DFT results

Formula & Space group & Case & Functional & Remark & Result & experiment \\
\hline
N-phase sodium metaniobate & - & - & HSE06 & - & calculated smallest direct band-gap energy E_g,dir 4.30 eV & NaNbO3 (Pbcm): smallest direct gap = 4.45 eV (295 K, spectroscopic ellipsometry) \\
tetragonal AuCu₂Ni₂Pd₃ & #115 & - & r²SCAN & - & density ρ 11.78 g/cm³; formation energy ΔE_cp relative to the most competing phases 62 meV atom⁻¹; cohesion energy 4.13 eV per atom; N(E_F) 0.71 per eV per atom & - \\
trigonal In₂Pt₂Te₅ & #164 & - & r2SCAN+rVV10 & - & density ρ 8.33 g/cm³; formation energy ΔE_cp relative to the most competing phases 44 meV atom⁻¹; cohesion energy 3.75 eV per atom; N(E_F) 0.22 per eV per atom & - \\
tetragonal AgCrZr₂ & #129 & - & r²SCAN & - & volume per atom 19.2 A^3/atom & - \\
orthorhombic AsNi₃Ti₂Zr & #25 & - & r²SCAN & - & volume per atom 14.1 A^3/atom & - \\
Ag2ZnSnS3 & Pm & - & r2SCAN+rVV10 & - & ΔH_f -0.46 eV per atom & - \\
hexagonal PSe₃Y & #176 & - & r2SCAN+rVV10 & - & calculated energy band gap 0.08 eV & - \\
YIr2In & Fm-3m & - & r²SCAN & - & shear modulus μ 68 GPa; tensile modulus 180 GPa & - \\
tetragonal Cu₂O₄Th & #134 & - & a test of r2SCAN+U's magnetic order (no splitting calculated) & not an altermagnet & HSE06 mean altermagnetic band splitting 0.000 eV & - \\
tetragonal Ag₃Co₃Sb₄ & #123 & - & r2SCAN+rVV10 & the magnetic order is undecided & magnetic moment 0.00 μ_B/atom & - \\
monoclinic CNb₈ & #4 & - & r²SCAN & - & magnetic moment 0.00 μ_B/atom & - \\
trigonal GeK₃Ni₃O₁₇Ta₃ & #156 & - & r²SCAN & - & ΔH_f -2.07 eV per atom & - \\
Sc4Ge4NO2F27 & P1 & - & r2SCAN+rVV10 & - & density ρ 3.14 g/cm³; cohesion energy 4.87 eV per atom & - \\
TiAg2 & P6/mmm & - & r2SCAN+D4 & - & volume per atom 16.8 A^3/atom & - \\
Ba2BiCoO5 & I4/mmm & - & r2SCAN+U & - & site magnetic moment (max.) 1.99 μB; magnetization 0.00 T; energetic preference for ferromagnetism over the lowest-lying alternative ordering -21 meV per magnetic atom & - \\
orthorhombic copper(II) metasilicate & #51 & - & HSE06+D3 & - & K_HSE06 58 GPa; modulus of rigidity from HSE06 33 GPa; modulus of elasticity (HSE06) 83 GPa & - \\
Gd2RuO5 & C2 & - & r²SCAN & - & density ρ 7.93 g/cm³; formation energy ΔE_cp relative to the most competing phases 127 meV atom⁻¹; cohesion energy 6.27 eV per atom & - \\
orthorhombic B₃NiTi₂ & #63 & (1 9 0) face, non-spin-polarized & r²SCAN & - & surface formation energy 3.01 J m⁻² & - \\
orthorhombic BaLa₂MnO₆ & #36 & - & r2SCAN+U & - & site magnetic moment (max.) 2.55 μB; magnetization 0.00 T; energetic preference for ferromagnetism over the lowest-lying alternative ordering -8 meV per magnetic atom & - \\
monoclinic Fe₃Se₅Ta & #7 & - & r2SCAN+rVV10 & - & ΔH_f -0.49 eV per atom & - \\
cubic AsCo₂Mn & #225 & - & r²SCAN & - & density ρ 8.72 g/cm³; formation energy ΔE_cp relative to the most competing phases 60 meV atom⁻¹; cohesion energy 4.08 eV per atom; N(E_F) 0.28 per eV per atom & - \\
ZnFeIn2Ga2O7N & P3m1 & - & r2SCAN+U & - & shear modulus μ 72 GPa; tensile modulus 190 GPa & - \\
monoclinic BIn₂ & #14 & - & r²SCAN & - & magnetic moment 0.00 μ_B/atom & - \\
cubic triberyllium diphosphide & #224 & - & r2SCAN+rVV10 & - & volume per atom 13.0 A^3/atom & - \\
CuBe2P2N5 & C2 & - & HSE06 & - & calculated energy band gap 2.97 eV & - \\
rhombohedral LiMnP & #166 & (0001) face & r²SCAN & - & valence band maximum below the vacuum level 3.12 eV & - \\
Ge6As2Te9 & R3m & - & vdW-DF-cx & - & density ρ 5.71 g/cm³; formation energy ΔE_cp relative to the most competing phases 165 meV atom⁻¹; N(E_F) 0.10 per eV per atom & - \\
AlSi3C3N & P3m1 & - & AFQMC on cohesion (against r2SCAN) & - & change in cohesive energy on going from DFT to auxiliary-field QMC 0.02 eV per atom & - \\
Ta2VN5 & C2/m & - & r²SCAN & the magnetic order is undecided & site magnetic moment (max.) 0.59 μB; magnetization 0.04 T; spin polarization ratio at the Fermi energy (absolute value) 6 %; energetic preference for ferromagnetism over the lowest-lying alternative ordering -3 meV per magnetic atom & - \\
tetragonal copper difluoride & #141 & - & r²SCAN & - & ΔH_f -1.78 eV per atom & CuF2 (P21/c): formation enthalpy = -539 kJ/mol (298 K) \\
FeRu3 & P-6m2 & - & r²SCAN & - & ΔH_f 0.08 eV per atom & - \\
rhombohedral FeMn₃Si₄ & #146 & - & r²SCAN & - & site magnetic moment (max.) 2.11 μB; magnetization 0.91 T; spin polarization ratio at the Fermi energy (absolute value) 53 %; energetic preference for ferromagnetism over the lowest-lying alternative ordering 60 meV per magnetic atom & - \\